{"compound": "NiRuCu3", "space_group": "Imm2", "method": "PET-MAD-S 1.6 (machine-learned potential)", "volume [Å³/atom]": 12}
{"compound": "rhombohedral Y₅C (yttrium carbide)", "space_group": "R3̄m", "method": "MACE-MPA-0 (machine-learned potential)", "volume [Å³/atom]": 28}
{"compound": "orthorhombic Ba-Ca-Mg-Bi compound BaCaMg₄Bi₄", "space_group": "Cmme", "method": "PET-MAD-S 1.6 (machine-learned potential)", "volume [Å³/atom]": 31}
{"compound": "tetragonal Sn₂GePb", "space_group": "I4̄2d", "system": "+0.75% uniaxial strain along [001]", "method": "SevenNet-0 (machine-learned potential)", "volume [Å³/atom]": 36}
{"compound": "rhombohedral Mg₅SSeTe₃", "space_group": "R3m", "system": "+2.4% uniaxial strain along [1-100]", "method": "MACE-MPA-0+D3(BJ) (machine-learned potential)", "volume [Å³/atom]": 30}
{"compound": "tetragonal Na₂ZnSiTe₄", "space_group": "I4̄", "system": "at 2 GPa", "method": "r2SCAN meta-GGA", "volume [Å³/atom]": 30}
{"compound": "hexagonal CoAl₆Ge₂ (cobalt aluminum germanide)", "space_group": "P6̄", "method": "MACE-MPA-0 (machine-learned potential)", "volume [Å³/atom]": 16}
{"compound": "tetragonal Ge₉Sn", "space_group": "I4̄", "system": "-1.6% biaxial strain in the (001) plane", "method": "optPBE-vdW", "volume [Å³/atom]": 25}
{"compound": "HgZn3S3Te", "space_group": "R3m", "system": "+1.6% biaxial strain in the (0001) plane", "method": "N12", "volume [Å³/atom]": 23}
{"compound": "tetragonal CaZnSiGeN₄", "space_group": "I4̄", "system": "-1% biaxial strain in the (001) plane", "method": "DFT (PBEsol)", "volume [Å³/atom]": 12}
{"compound": "tetragonal Cd₂TeSO₈", "space_group": "P4̄m2", "method": "r2SCAN meta-GGA", "volume [Å³/atom]": 27}
{"compound": "HfTaO4", "space_group": "P4/nmm", "system": "at 10 GPa", "method": "DFT (PBEsol)", "volume [Å³/atom]": 10}
{"compound": "tetragonal Nb-W-V compound NbW₄V₅", "space_group": "P4/mmm", "method": "DFT (PBEsol)", "volume [Å³/atom]": 14}
{"compound": "trigonal BaSn₂Te₃ (barium tin telluride)", "space_group": "P3̄m1", "system": "P-3m1 order with 33% unlike pairs", "method": "PET-OMAD-S (machine-learned potential)", "volume [Å³/atom]": 35}
{"compound": "orthorhombic Ag₂InSbSe₄", "space_group": "Aem2", "method": "HSE06 hybrid DFT", "volume [Å³/atom]": 29}
{"compound": "WCo7", "space_group": "Fm-3m", "system": "+1% biaxial strain in the (001) plane", "method": "DFT-LDA", "volume [Å³/atom]": 11}
{"compound": "monoclinic Au₂HgSnSSe₃", "space_group": "Cm", "method": "DFT (PBEsol)", "volume [Å³/atom]": 26}
{"compound": "tetragonal Ba₂Sr₂Se₃Te", "space_group": "I4/mmm", "system": "at 2 GPa", "method": "HSE06 hybrid DFT", "volume [Å³/atom]": 34}
{"compound": "orthorhombic Mg-Sn compound Mg₄Sn₃", "space_group": "Immm", "system": "at 0.5 GPa", "method": "HISS", "volume [Å³/atom]": 23}
{"compound": "monoclinic Co-Ag-Ni compound Co₂AgNi₅", "space_group": "P2", "method": "r2SCAN meta-GGA", "volume [Å³/atom]": 11}
{"compound": "rhombohedral In₂Ni₃As (indium nickel arsenide)", "space_group": "R3̄m", "method": "PET-OMat-S (machine-learned potential)", "volume [Å³/atom]": 15}
{"compound": "rhombohedral Pd₁₄Ni₆Sb₇ (palladium nickel antimonide)", "space_group": "R3̄", "method": "DFT (PBE)", "volume [Å³/atom]": 16}
{"compound": "rhombohedral Ga₂S₂Te", "space_group": "R3̄m", "system": "-1% biaxial strain in the (0001) plane", "method": "rev-vdW-DF2", "volume [Å³/atom]": 21}
{"compound": "tetragonal Ag-Bi-Sn compound Ag₁₂Bi₃Sn", "space_group": "P4/mmm", "method": "HSE06 hybrid DFT", "volume [Å³/atom]": 20}
{"compound": "orthorhombic ScAuSnS₄ (scandium gold tin sulfide)", "space_group": "Imma", "method": "r2SCAN meta-GGA", "volume [Å³/atom]": 22}
{"compound": "trigonal V₃FeAl₂C₂ (vanadium iron aluminum carbide)", "space_group": "P3m1", "system": "-1% biaxial strain in the (0001) plane", "method": "PET-OMat-S (machine-learned potential)", "volume [Å³/atom]": 12}
{"compound": "Co3Mn2Ru2Ni", "space_group": "P-4m2", "method": "PET-OMat-S (machine-learned potential)", "volume [Å³/atom]": 12}
{"compound": "monoclinic PbSn₂ZnTe₄ (lead tin zinc telluride)", "space_group": "P2/m", "method": "PET-OMat-S (machine-learned potential)", "volume [Å³/atom]": 31}
{"compound": "monoclinic In₃Al₂Sb₃As₂", "space_group": "Cm", "system": "+2% biaxial strain in the (001) plane", "method": "r2SCAN meta-GGA", "volume [Å³/atom]": 31}
{"compound": "Ta", "space_group": "Fm-3m", "method": "EAM (force field)", "volume [Å³/atom]": 18, "experimental value": "Ta (P-421m): volume = 18.41 Å³/atom (diffraction)"}
{"compound": "monoclinic Mg₂GaSbN₄", "space_group": "Pm", "method": "HSE06 hybrid DFT", "volume [Å³/atom]": 13}
{"compound": "tetragonal BeHgGe₂As₄", "space_group": "I4̄2m", "method": "WC", "volume [Å³/atom]": 22}